Within DFT (LDA), AuCo$_{2}$Sn (P4/mmm, #123) (biaxially strained by +2% in the (100) plane, cell otherwise fixed) is found to have a computed E$_{g}$ of 0.0 eV. Within DFT-PBEsol, Ag$_{2}$F$_{3}$LiMoO$_{3}$ (R3, #146) is found to have a computed E$_{g}$ of 1.9 eV. CdCl$_{6}$CsY (P312, #149) (at the lattice parameters of CsScCdCl$_{6}$) was studied in DFT-HSE06, where its computed E$_{g}$ equals 5.7 eV. Within DSH, MgO$_{3}$Zn$_{2}$ (P3m1, #156) (uniaxial [11$\bar{2}$0] strain of +2.4%, laterally clamped) is found to have a computed E$_{g}$ of 4.4 eV. When MgO3Zn2 (alloy, P63mc) is measured, the band gap is 3.99 eV (film, optical transmission). Within DD-RSH-CAM, Br$_{2}$Cl$_{4}$Rb$_{2}$Te (I4/mmm, #139) (at the lattice parameters of Cs$_{2}$TeCl$_{4}$Br$_{2}$) is found to have a computed E$_{g}$ of 4.4 eV. Within SCAN0, AsMg$_{2}$P$_{3}$Pb$_{2}$ (C2, #5) is found to have a computed E$_{g}$ of 1.7 eV. Within WC, Ag$_{2}$AlBaMg (I$\bar{4}$m2, #119) ([110] axis strained uniaxially by +1%) is found to have a computed E$_{g}$ of 0.0 eV. Within DFT-r2SCAN, Nb3VAs4Te4 (C2) (at 2 GPa) is found to have a computed E$_{g}$ of 0.0 eV. Sr2GeO2Te2 (C2/m) (at 6 GPa) was studied in B3PW91, where its computed E$_{g}$ equals 1.8 eV. HfN$_{8}$O$_{4}$Ti$_{7}$ (Imm2, #44) was studied in DD-PBE0, where its computed E$_{g}$ equals 1.6 eV. C$_{18}$H$_{16}$O$_{2}$ (P2$_{1}$/c, #14) was studied in RS-DDH, where its computed E$_{g}$ equals 4.8 eV. CaCl$_{6}$Li$_{2}$Pb (R3, #146) ([0001] axis strained uniaxially by -1.5%) was studied in DFT-HSE06, where its computed E$_{g}$ equals 5.2 eV. Lu$_{6}$O$_{12}$Ta (R$\bar{3}$, #148) (-2% equibiaxial strain in (0001)) was studied in optPBE-vdW, where its computed E$_{g}$ equals 0.0 eV. CdO$_{6}$Sc$_{2}$Sn (R3, #146) was studied in WC, where its computed E$_{g}$ equals 2.6 eV. Within mBJ+SOC, cubic perovskite NaO$_{3}$Ta is found to have a computed E$_{g}$ of 3.6 eV. Measurements on NaO3Ta (Pnma) find an optical gap of 4.0 eV (at room temperature, from the onset of optical absorption). C$_{24}$H$_{12}$ (P2$_{1}$/c, #14) (under 2 GPa) was studied in DFT (LDA), where its computed E$_{g}$ equals 2.3 eV. Experimentally, C24H12 (P21/c) has an optical gap of 2.8 eV (film, 100 nm, electron energy-loss spectroscopy).